Calculated properties

formula	symmetry	functional	atomic volume [A^3/atom]	observed
WBaRaO5	Pnma, no. 62	r²SCAN	16	-
α-ThSi2-type LaSi2	I41/amd	r²SCAN	22	-
Sc2Cr3O12	Fmm2	r²SCAN+rVV10	13	-
RbKNa2Bi2Si2O13C2	P1, no. 1	r²SCAN+rVV10	13	-
Mn3Mg2O8	R-3m, no. 166	r²SCAN+U	11	-
Al6In5ScO18	Cm, no. 8	r²SCAN	12	-
TaSe2	P-62c, no. 190	r²SCAN+D4	24	TaSe2 (P63/mmc): volume = 21.67 Å³/atom (diffraction)
Rh3Ni3YAs4	P-6m2, no. 187	r²SCAN	15	-
Y2O5C	C2/c, no. 15	r²SCAN+D4	12	-
ReW2VZr2O16	Pm, no. 6	r²SCAN+rVV10	14	-
Ga2Si2O7	P2_1/c, no. 14	r²SCAN	11	-
AlLuTe3	R3m, no. 160	HSE06+D3	30	-